| Formula | Symmetry | Case | lab value | Functional | Remark | Result |
|---|---|---|---|---|---|---|
| Sn2GeSi | Pmm2, no. 25 | +1% [001] uniaxial strain | - | PW91 | doubtful | average DOS within approximately ±0.2 eV of the Fermi level 0.083 states/eV per atom |
| SnPtS4 | P-3m1, no. 164 | - | - | rVV10 | - | lowest optical phonon frequency at Γ (imaginary shown as negative) 30.56 cm^-1 |
| B2CSe | P3m1, no. 156 | - | - | rev-vdW-DF2 | - | volume 11 Å^3/atom |
| SrAl2HfO6 | Imm2, no. 44 | - | - | PW91 | doubtful | hole effective mass (harmonic mean over directions) 1.206 m_0 |
| CsTlGe2Cl6 | P4/mmm, no. 123 | - | - | GGA-PBEsol | - | hole effective mass (harmonic mean over directions) 0.053 m_0 |
| BeZnS2 | P3m1, no. 156 | +3% (0001) biaxial strain | - | GGA-PBE | - | lattice parameter a 3.749 Å; cell length c 5.950 Å; mass density 3.176 g/cc; average distance from each atom to its closest neighbor 2.198 Å; smallest first-neighbour distance of zinc 2.333 Å; longest Zn–neighbour distance in the first coordination sphere 2.346 Å |
| GaSb | Pm-3m | - | - | RPBE | - | volume 25 Å^3/atom |
| α-GeSe | - | +1% (100) biaxial strain | unstrained GeSe (Pnma): band gap 1.0 eV (single crystal, optical absorption) | GLLB-SC | - | calculated band-gap energy 1.7 eV |
| Ba2ZnN2 | I4/mmm, no. 139 | -3% (100) biaxial strain | - | PBE0@PBE | - | calculated E_g (direct) 1.687 eV |
| ZnGa2S4 | Aem2 | - | - | GGA-PBEsol | - | volume 21 Å^3/atom |
| wurtzite AlSb | P63mc | - | AlSb (F-43m): volume 28.86 Å³/atom (diffraction) | RPBE+D3 | - | volume 30 Å^3/atom |
| W3MoGe3Si5 | Cm, no. 8 | +0.8% [001] uniaxial strain | - | GGA-PBE | - | average DOS within approximately ±0.4 eV of the Fermi level 0.182 states/eV per atom; strain energy 1.086 meV/atom; stress along the uniaxial loading direction (positive for tension) 3.111 GPa |
| ZnInAlO4 | Imma, no. 74 | +3.38% shear, axes [100] and [001] | - | PET-OMAD-S (machine-learned potential) | - | strain energy 4.004 meV/atom; shearing stress 3.277 GPa |
| HgZnS2 | P6_3mc, no. 186 | +0.8% [11-20] uniaxial strain | - | r²SCAN | - | volume 23 Å^3/atom |
| Ga2PAs | Pm, no. 6 | +2.4% biaxial strain parallel to (010), zero out-of-plane strain | - | LDA | - | electron effective mass 0.05 m_0 |
| Zn2SnO4 | Pbam, no. 55 | +1% (001) biaxial strain | - | PET-OMAD-S (machine-learned potential) | - | volume 12 Å^3/atom |
| LiAgCl2 | Pmn21 | - | - | GGA-PBE | - | mass density 3.192 g/cc; average distance from each atom to its closest neighbor 2.437 Å; lattice parameter a 4.074 Å; b 7.202 Å; cell length c 6.584 Å; average first-shell bond length around the Cl site 2.412 Å |
| SnHfO4 | Cmmm, no. 65 | - | - | GGA-PBE | - | calculated band-gap energy 2.4 eV |
| Mo | - | - | C44 108.9 GPa (bcc, 298 K), Poisson's ratio 0.3 (bcc, polycrystal, from sound speeds), longitudinal speed of sound 6286 m/s, transverse speed of sound 3350 m/s (bcc), Debye temperature 375 K (calorimetric, heat capacity fit) | r2SCAN+rVV10 | - | elastic constant C44 109.8 GPa; ν_VRH 0.298; longitudinal sound velocity v_l (polycrystalline) 6.665 km s⁻¹; polycrystalline transverse sound velocity 3.575 km s⁻¹; θ_D from elastic constants 475.7 K |
| fluorite MgF2 | Fm-3m, no. 225 | - | - | revPBE+D3(BJ) | - | ΔE relative to Pa-3 69.12 meV/atom |
| MnFe2Ni3 | P4/mmm | -1% biaxial strain in the (001) plane | - | GGA-PBE | - | average DOS within approximately ±0.2 eV of the Fermi level 1.021 states/eV per atom; spin polarization around the Fermi energy 18.12 %; largest local spin magnetic moment μ_spin 2.620 μ_B; strain energy 1.671 meV/atom; average in-plane stress (tensile positive) -2.410 GPa |
| Pb6S5Se | P-3m1, no. 164 | - | - | PET-OMAD-S (machine-learned potential) | - | volume 26 Å^3/atom |
| CdTe | - | +1% (111) biaxial strain | unstrained CdTe (F-43m): highest zone-centre phonon 141 cm⁻¹ (Raman scattering) | bond-order (force field) | without LO-TO splitting | highest-frequency Γ mode without LO–TO splitting 182 cm^-1 |
| K2CaC2O6 | R-3m | -1% biaxial strain in the (0001) plane | - | GGA-PBE | - | strain energy 1.270 meV/atom; average in-plane stress (tensile positive) -1.223 GPa |